Computed values

With PET-MAD-S 1.6 (machine-learned potential), we obtain for a substitutional selenium impurity at the sulfur site (next to 1 Ag, 3 Ba and 2 Bi) in Ba2Ag5BiS6 in C2/m (1 of 18 replaced) a substitutional energy of 0.16 eV. With DFT-PBEsol, we obtain for Y4Zn3Ga in R-3m a θD^el of 302.5 K. Calculations on Hf substituting for Zr in ZrGa2 in Cmmm (25% Hf) with LDA (VWN) (remark: doubtful: the k-mesh, or the interpolation on it, may be too coarse) yield a DOS within ~0.4 eV of EF of 0.354 states/eV per atom. Calculations on a thin (10-11)-oriented layer of Co2PdNi2 (thickness t ≈ 9 Å (ordered-cell indices), Cu substitution at the outermost Pd sites) with DFT-PBEsol yield a magnetization M of 0.98 μB/atom. With PBEsol+D3, we obtain for a substitutional silicon impurity at the nitrogen site (site 2 of 5) in In3Ga2N5 in Cm (1 of 15 replaced) (remark: doubtful: it includes the strain energy of another functional's geometry) a substitutional energy of 3.51 eV. Calculations on Hf2Ti3Rh in R-3m with DFT (LDA) yield a DOS within ~0.4 eV of EF of 1.212 states/eV per atom. With DFT-r2SCAN, we obtain for a Cu3Au-type Ni3In(311) slab (film thickness 6.7 Å) a calculated VBM–CBM gap of 0.00 eV. Experimentally, bulk Ni3In (P63/mmc) has a band gap of 0 eV (a metal, no gap). Calculations on a CaCu2GeSe4(100) slab in I-42m (film thickness 15.2 Å) with DFT (LDA) yield a CBM depth below vacuum of 4.37 eV. Calculations on Zn6GeO8 in Fm-3m with DFT-r2SCAN yield a mean atomic volume of 10.2 Å3/atom. Calculations on CaPdF5 in C2/c with DFT-PBEsol yield a GH of 25.12 GPa, a Young's modulus (Voigt–Reuss–Hill average) of 67.87 GPa and a Poisson's ratio (Voigt–Reuss–Hill average) of 0.351. With DFT-HSE06, we obtain for Y2Rh2In in Immm a DOS within ~0.2 eV of EF of 0.498 states/eV per atom. With r2SCAN+D3(BJ), we obtain for Ag4TeO4S in P213 a ΔHf of -0.77 eV per atom.